{"formula": "AsCa₂I", "sg": "No. 156", "case": "strained +1.12% in shear between [0001] and [11̄00]", "xc": "DFT (PBEsol)", "strain-induced change in total energy [meV/atom]": -0.025, "shear component of the stress tensor [GPa]": -0.021}
{"formula": "cubic barium zirconate", "sg": "No. 221", "case": "(110)-plane biaxial strain: -3%, cell clamped out of plane", "xc": "GLLB-SC", "calculated minimum direct energy gap [eV]": 6.256, "measured": "unstrained BaZrO3 (cubic perovskite, Pm-3m): smallest direct gap = 4.86 eV (UV-visible transmittance)"}
{"formula": "Cu₄MoPt₅", "sg": "No. 123", "xc": "DFT (PBEsol)", "lowest zone-center optical phonon frequency (negative if imaginary) [cm^-1]": 44.11}
{"formula": "BiSe₂Sn", "sg": "No. 11", "xc": "DFT (PBEsol)", "DOS near EF (about ±0.2 eV) [states/eV per atom]": 0.306}
{"formula": "Hg2Zn2S3Te", "sg": "Cm", "xc": "SevenNet-l3i5 (machine-learned potential)", "isotropic shear modulus μ (Hill approximation) [GPa]": 16.61, "Hill-averaged Young's modulus [GPa]": 44.95, "ν (Hill average)": 0.353, "longitudinal sound velocity vl (polycrystalline) [km s⁻¹]": 3.463, "isotropic aggregate VS [km s⁻¹]": 1.649, "θD from the mean sound velocity [K]": 187.2}
{"formula": "Ag₂BeSnTe₄", "sg": "No. 40", "xc": "r2SCAN-L", "remark": "doubtful: it includes the strain energy of another functional's geometry", "total energy with respect to the I4̄2m-ordered phase [meV/atom]": 17.20}
{"formula": "Cu₂Ni₅Sn", "sg": "No. 139", "xc": "r2SCAN meta-GGA", "remark": "doubtful: it includes the strain energy of another functional's geometry", "ΔEf [eV atom⁻¹]": -0.02}
{"formula": "Cd₃Hg₂S₄Te", "sg": "No. 44", "xc": "TPSS", "remark": "doubtful: the gap is so narrow that the bands may be crossed or inverted", "calculated band gap [eV]": 0.09}
{"formula": "C₂₈H₃₀O₂S₂", "sg": "No. 2", "case": "at 3 GPa", "xc": "rVV10", "remark": "doubtful: the cell isn't fully relaxed", "average electron effective mass [m₀]": 1.18}
{"formula": "A15 AuV₃", "case": "[001] axis strained uniaxially by -0.5%", "xc": "HSE06 hybrid DFT", "calculated band gap [eV]": 0.00, "measured": "unstrained AuV3 (A15, Pm-3n): band gap = 0 eV (a metal, no gap)"}
{"formula": "MnCoPt6Ni", "sg": "Fmm2", "xc": "PET-OMat-S (machine-learned potential)", "remark": "without LO-TO splitting", "highest phonon wavenumber at q = 0 (without LO–TO splitting) [cm^-1]": 261}
{"formula": "Ge₃N₄O₂Si", "sg": "No. 1", "case": "+4.5% (001) biaxial strain", "xc": "r2SCAN+rVV10", "calculated minimum direct energy gap [eV]": 3.133}
{"formula": "AsHSr", "sg": "No. 160", "xc": "vdW-DF-cx", "average electron effective mass [m₀]": 0.34}
{"formula": "vanadium digermanide", "sg": "No. 139", "xc": "WC", "DOS near EF (about ±0.2 eV) [states/eV per atom]": 0.435, "Fermi-surface average of vF [10⁵ m/s]": 4.779}
{"formula": "CuNb₂Ru", "sg": "No. 123", "xc": "r2SCAN meta-GGA", "DOS near EF (about ±0.4 eV) [states/eV per atom]": 0.905}
{"formula": "Nb2WMo4", "sg": "Fmm2", "case": "at 6 GPa", "xc": "MS-PBEl", "DOS near EF (about ±0.2 eV) [states/eV per atom]": 0.527}
{"formula": "AuBr₄CsRb", "sg": "No. 47", "xc": "DFT-LDA", "atomic volume [Å³/atom]": 34.9}
{"formula": "O₂SSeTe₂", "sg": "No. 6", "xc": "HSE06+D3", "calculated minimum direct energy gap [eV]": 2.454, "median optical transition energy E_med [eV]": 5.217}
{"formula": "L12 Rh₃V", "case": "+0.8% (001) biaxial strain", "xc": "HSE06 hybrid DFT", "remark": "doubtful: the average over energy may be far from the value at the Fermi level itself, and can even change the other way", "DOS near EF (about ±0.2 eV) [states/eV per atom]": 0.365}
{"formula": "barium pyrophosphate", "sg": "No. 12", "xc": "r2SCAN meta-GGA", "average electron effective mass [m₀]": 0.55}
{"formula": "indium suboxide", "case": "2D sheet", "xc": "CHGNet 0.3.0+D3(BJ) (machine-learned potential)", "lowest zone-center optical phonon frequency (negative if imaginary) [cm^-1]": -222.9}
{"formula": "Pt₄SSe₉V", "sg": "No. 156", "xc": "r2SCAN+rVV10", "atomic volume [Å³/atom]": 20.9}
{"formula": "TiTa2NiAl8", "sg": "Fmmm", "case": "Fmmm order with 80% unlike pairs", "xc": "DFT (PBEsol)", "DOS near EF (about ±0.4 eV) [states/eV per atom]": 0.495, "total energy with respect to the Pmm2-ordered phase [meV/atom]": 35.71}
{"formula": "84R-silicon carbide", "xc": "PET-OMat-S+D3(BJ) (machine-learned potential)", "atomic volume [Å³/atom]": 10.3, "measured": "volume = 10.35 Å³/atom (diffraction)"}
{"formula": "AgBa₂O₄Sc", "sg": "No. 123", "xc": "r2SCAN meta-GGA", "average electron effective mass [m₀]": 1.54}
{"formula": "hafnium pentatelluride", "sg": "No. 63", "case": "constrained to the CrTe₅ lattice", "xc": "rVV10", "DOS near EF (about ±0.4 eV) [states/eV per atom]": 0.253, "isotropic shear modulus μ (Hill approximation) [GPa]": 15.22, "Hill-averaged Young's modulus [GPa]": 40.19, "ν (Hill average)": 0.320}
{"formula": "FePt2Ga", "sg": "I4/mmm", "xc": "DFT-LDA", "magnetic moment [μB/atom]": 0.78}
{"formula": "Mg₂PbTe₄Zn", "sg": "No. 6", "case": "constrained to the Mg₂HgZnTe₄ lattice", "xc": "GLLB-SC", "average electron effective mass [m₀]": 0.24}
{"formula": "TiTaCr2C4", "sg": "R-3m", "xc": "r2SCAN meta-GGA", "remark": "doubtful: a missing or small moment may come from starting with too little spin, or none", "atomic volume [Å³/atom]": 9.5}
{"formula": "AsIn₆P₄Sb", "sg": "No. 156", "case": "-3% (0001) biaxial strain", "xc": "DFT (PBEsol)", "strain-induced change in total energy [meV/atom]": 19.40, "direction-averaged in-plane stress σip (positive for tension) [GPa]": -3.760}
{"formula": "Cd₃SSe₂TeZn", "sg": "No. 38", "xc": "DFT (PBEsol)", "ΔEf [eV atom⁻¹]": -0.49}
{"formula": "Ba₃CaO₈Rh₂", "sg": "No. 164", "xc": "HSE06 hybrid DFT", "magnetic moment [μB/atom]": 0.14}